Q: What does r2SCAN+rVV10 give for ordered Sr0.5Ca0.5CuSb2 in P4mm, No. 99?
A: The optical transmission window width above the lowest-energy plasmon is 0.00 eV, the hyperbolic bandwidth is 0.28 eV, the C* (CIE L*C*h) is 31, the lightness in CIE L*a*b* colour space is 74, the a* (+ red, − green) is 9 and the CIELAB b* is 29.

Q: What does r2SCAN+rVV10 give for KAuSe2H2 in C2, No. 5?
A: The V/N is 23.4 Å³ per atom.

Q: What does r²SCAN give for Ba3GeS4 in Cm, No. 8?
A: The V/N is 31.2 Å³ per atom.

Q: What does r2SCAN+rVV10 give for ordered Sr0.5Ca0.5Cu2Ga in R-3m, No. 166?
A: The enthalpy of formation is -0.27 eV atom⁻¹.

Q: What does r2SCAN with spin-orbit coupling give for Tl3Mg in Imm2, No. 44?
A: The average band spin splitting at the Fermi energy calculated with r2SCAN is 114 meV.

Q: What does HSE06 give for Na2MgF4 in Pbam?
A: The calculated band gap Eg is 8.92 eV.

Q: What does HSE06 give for BaTaO2N in Cc?
A: The calculated band gap Eg is 2.47 eV.
In experiments on BaTaO2N (Pm-3m), the optical gap is 1.9 eV (powder, optical absorption edge).

Task: estimate the PBEsol result for OsLaN2 in P4/mmm, No. 123.
Answer: ρph(300 K) along the most conductive axis 7.33 μΩ-cm, electrical resistivity anisotropy ratio (max/min) 6.92, electron-phonon resistivity at 77 K in the Ziman approximation 1.44 μΩ-cm, relative temperature coefficient of the electron-phonon resistivity, d(ln ρ)/dT, at 300 K 0.404 % per K, Drude relaxation time at 300 K 12.1 fs and plasma frequency (PBEsol) 6.29 eV

Q: What does HSE06 give for LiTlCaO3 in C2/m?
A: The calculated band gap Eg is 2.57 eV.

Task: estimate the r²SCAN result for Th2Zn17 in R-3m.
Answer: enthalpy of formation -0.26 eV atom⁻¹

Q: What does PBEsol give for Zr2UC3 in Immm, No. 71?
A: The square-wire resistivity ρ (w = 8 nm, T = 300 K) is 17.9 μΩ-cm.

Task: estimate the PBEsol result for Sr2PdGa3 in P-6m2.
Answer: volumetric mass density 5.57 g/cm3 and density of states at the Fermi level 0.66 per eV per atom

Task: estimate the r2SCAN+rVV10 result for Ag3Rb2CsSb2 in R3m, No. 160.
Answer: enthalpy of formation -0.38 eV atom⁻¹

Q: What does rev-vdW-DF2 give for Li2TlO(OH) in Amm2?
A: The enthalpy of formation is -1.44 eV atom⁻¹.

Task: estimate the r²SCAN result for Ni3PS4 in C2.
Answer: net magnetization 0.00 Bohr magnetons per atom

Q: What does strained cells' stresses (r2SCAN+rVV10) give for thallium indium diselenide in P63/mmc, No. 194 (temperature: 600, carriers: electrons, doping: 19)?
A: The longitudinal elastic modulus (AMSET input) is 78 GPa.

Task: estimate the Boltzmann equation in r2SCAN result for ordered In0.75Ga0.25N in I-42m, No. 121 (temperature: 300).
Answer: lattice thermal conductivity (κxx + κyy + κzz)/3 at 300 K in r2SCAN 61.6 W/(m·K), lowest directional κL at 300 K (r2SCAN, phonon BTE) 58.54 W/(m·K), κL,max/κL,min at 300 K (r2SCAN, BTE) 1.08, average phonon linewidth-to-frequency ratio at 300 K from the Boltzmann transport equation with r2SCAN 0.3 % and coherence fraction κC/(κP + κC) at 300 K from r2SCAN BTE calculations 0.0 %

Q: What does r2SCAN+rVV10 give for cubic perovskite potassium magnesium hydride?
A: The enthalpy of formation is -0.38 eV atom⁻¹.

Task: estimate the r²SCAN result for Li3NbS4 in I-42m.
Answer: energy relative to competing phases 18 meV atom⁻¹

Q: What does linear response in PBEsol give for L12 Cu3Pd in Pm-3m, No. 221?
A: The electron-phonon mass enhancement parameter λ is 0.12.

Task: estimate the r2SCAN+rVV10 result for β-K2SO4-type thallium(I) selenate.
Answer: volumetric mass density 7.23 g/cm3, energy relative to competing phases -38 meV atom⁻¹ and cohesive energy Ec 3.62 eV atom⁻¹
In the lab, it shows a density of 6.875 g/cm³.

Task: estimate the r²SCAN result for NiCoMnGe in F-43m, No. 216.
Answer: net magnetization 1.49 Bohr magnetons per atom
Experiment gives NiCoMnGe (alloy, Fm-3m) a saturation moment per atom of 1.025 μB (5 K, magnetisation isotherm to 50 kOe).

Task: estimate the r²SCAN result for Ag3Sb in Pmm2.
Answer: V/N 19.7 Å³ per atom
Experimentally, it has a volume of 18.69 Å³/atom (diffraction).

Task: estimate the r2SCAN+rVV10 result for niobium(V) oxybromide in P-421m, No. 113.
Answer: V/N 26.0 Å³ per atom